At the MACE-MPA-0 (machine-learned potential) level, monoclinic AgMnO2 in P2/c (on the lattice of NaMnO2) shows a maximum zone-centre phonon frequency ω_max of the modelled cell of 520.2 cm^-1.
According to PET-OMat-S (machine-learned potential), tetragonal HfRhPtAl in I-4m2 has a B_0 of 183 GPa.
According to OFR2, Zr4Sn2CN in P-3m1 has an electronic density of states near the Fermi level (within about 0.2 eV) of 0.383 states/eV per atom.
At the vdW-DF3-opt1 level, monoclinic Ag3NbS2TeSe in Cm (-2% biaxial strain in the (001) plane) shows a theoretical band-gap energy of 1.2 eV.
At the r2SCAN level, monoclinic RbCsI2S6 in Pm shows an electron effective mass m* of 0.51 m0.
At the PBEsol level, monoclinic NiTa2S2O4 in Cm (remark: doubtful) shows an average volume per atom of 14 Å³ per atom.
According to r2SCAN+rVV10, tetragonal TiRh2Al3 in P4/mmm (+0.75% biaxial strain in the (001) plane) has an electronic density of states near the Fermi level (within about 0.2 eV) of 0.370 states/eV per atom, a strain energy per atom of 1.170 meV per atom and an average in-plane stress (tensile positive) of 1.821 GPa.
At the PBEsol level, orthorhombic PtSiS in Pca21 shows a B_0 of 165 GPa.
At the PBEsol level, PbLa2TiO6 in R-3 shows an elastic constant C13 of 42.93 GPa, an elastic constant C33 of 145.1 GPa, an elastic constant C44 of 32.14 GPa, a Poisson's ratio (Hill) of 0.321, a polycrystalline longitudinal sound velocity of 4.730 km/s and a polycrystalline shear wave velocity of 2.429 km/s.
At the r2SCAN+rVV10 level, rhombohedral Pb3Sb2S4Te2 in R-3m shows a hole effective mass (harmonic mean over directions) of 0.132 m0.
At the HSE06 level, α-TiPt (+2% biaxial strain in the (001) plane) (remark: without LO-TO splitting) shows a highest phonon wavenumber at q = 0 (without LO–TO splitting) of 243 cm^-1.
At the r2SCAN level, cubic TiMo2 in Fd-3m shows an electronic density of states near the Fermi level (within about 0.4 eV) of 0.613 states/eV per atom and a maximum zone-centre phonon frequency ω_max of the modelled cell of 359.6 cm^-1.
At the PBEsol level, Zn2AlPN4 in I-4 shows a hole effective mass (harmonic mean over directions) of 1.138 m0, a VRH shear modulus G of 109.2 GPa, a Young's modulus E in the Hill approximation of 277.2 GPa, an elastic constant C11 of 292.7 GPa and an elastic constant C12 of 143.6 GPa.
Measurements on SrTe (Fm-3m) find a smallest direct gap of 3.6 eV (optical spectroscopy). According to GW (G₀W₀@r2SCAN), B3 strontium telluride has a theoretical band-gap energy of 4.3 eV.
At the HSE06 level, tetragonal TiZrW2Si2 in I4mm shows an average volume per atom of 16 Å³ per atom.
At the Hartree-Fock level, monoclinic CsK3Ag2Sb2 in Pm shows an average volume per atom of 43 Å³ per atom.
At the r2SCAN level, tetragonal RhCu2Al in P4mm shows an electronic density of states near the Fermi level (within about 0.2 eV) of 0.368 states/eV per atom, an avg. Fermi velocity v_F of 5.137 10⁵ m/s, an orientationally averaged unscreened plasma frequency of 5.123 eV, a free-carrier plasma energy in the ab plane of 5.622 eV, a free-carrier plasma energy in the c direction of 3.939 eV and a directionally averaged resistivity–mean free path product of 12.77 10⁻¹⁶ Ω m².
At the PBEsol level, trigonal CsRb2I3 in P-3m1 shows a lowest zone-centre optic mode frequency (negative when imaginary) of 36.15 cm^-1, an average high-frequency dielectric constant of 2.874, a n_∞ (orientational average) of 1.695 and a Δn (n_e − n_o) of 0.003.
According to PBEsol, orthorhombic CsLiCu2Br4 in I222 (-0.5% uniaxial strain along [100]) has a lowest zone-centre optic mode frequency (negative when imaginary) of 14.22 cm^-1, an average high-frequency dielectric constant of 3.352 and a n_∞ (orientational average) of 1.831.
According to r2SCAN, orthorhombic Sr2Ru4Si3Ge in Amm2 (at 7.5 GPa) has an electronic density of states near the Fermi level (within about 0.2 eV) of 0.339 states/eV per atom.
According to LDA, orthorhombic calcium orthogermanate in Ama2 has an electron effective mass m* of 0.42 m0.
According to PET-OMAD-S (machine-learned potential), rhombohedral strontium nitride bromide in R-3m has a B_0 of 48 GPa.
According to r2SCAN, trigonal Sc3YAl2N6 in P-3m1 (remark: without LO-TO splitting) has a highest phonon wavenumber at q = 0 (without LO–TO splitting) of 721 cm^-1.
According to HSE06, trigonal ZrWGeS6 in P3m1 (remark: doubtful: it includes the strain energy of another functional's geometry) has a ΔH_f of -0.7 eV per atom.